Calculated properties

| Formula | Space group | System | Theory | Remark | Result | expt. |
|---|---|---|---|---|---|---|
| CuIn3 intermetallic | Pm-3m, No. 221 | - | r2SCAN meta-GGA | - | energy of formation 0.18 eV per atom | - |
| C10H8N2 | P21/c, No. 14 | - | HSE06+D3(BJ) | - | calculated smallest direct gap 4.083 eV | - |
| Cu2ZnGeS2Te2 | C2, No. 5 | - | DFT (PBEsol) | doubtful: the gap is so narrow that the bands may be crossed or inverted | calculated smallest direct gap 0.144 eV | - |
| InB4N5 | I-4 | - | MS-PBEl | - | hole mass (harmonic mean over directions) 0.903 m_e | - |
| TiPd3 | Pmmn | - | DFT (PBEsol) | - | volume 14.5 Å³ per atom | TiPd3 (Pm-3m): volume = 13.94 Å³/atom (diffraction) |
| Zr2TiCo3Cu6 intermetallic | Fmmm, No. 69 | - | SevenNet-l3i5 (machine-learned potential) | - | volume 13.4 Å³ per atom | - |
| rock-salt InAs | Fm-3m | - | DFT (PBEsol) | - | Poisson's ratio (Hill average) 0.324; longitudinal speed of sound in a polycrystal 4.003 km/s; transverse speed of sound in a polycrystal 2.045 km/s; elastic Debye temperature 241.6 K | InAs (F-43m): Poisson's ratio = 0.3, longitudinal speed of sound = 4.28 km/s, transverse speed of sound = 2.35 km/s, Debye temperature = 249 K (bulk value) |
| potassium tantalum niobium oxide (K2TaNbO6) | Cm, No. 8 | - | DFT-LDA | doubtful | energy of formation -2.99 eV per atom | - |
| Rb3VTe4 | I-43m | - | vdW-DF3-opt2 | - | calculated band gap 0.61 eV | - |
| Ag4SnTe4 | I-42m | - | vdW-DF-C09 | - | density of states within about 0.2 eV of the Fermi level 0.521 states/eV per atom | - |
| MnGe4S5 | I4, No. 79 | spin-unpolarized | DFT (PBEsol) | - | volume 17.9 Å³ per atom | - |
| sodium indium chloride (Na3InCl6) | R3, No. 146 | P = 2 GPa | DD-r2SCANH | - | calculated smallest direct gap 7.358 eV | - |
| VSiGe | P3112, No. 151 | - | WC | - | density of states within about 0.2 eV of the Fermi level 0.607 states/eV per atom | - |
| CuC4N6 | P42/mnm | - | DFT (PBEsol) | - | net moment 0.09 μB per atom | - |
| SnPtS2Te2 | P2/m, No. 10 | - | SCAN | - | density of states within about 0.2 eV of the Fermi level 0.161 states/eV per atom | - |
| La4CuPdSn8 intermetallic | Cm, No. 8 | - | HSE06 hybrid DFT | - | calculated band gap 0.00 eV | - |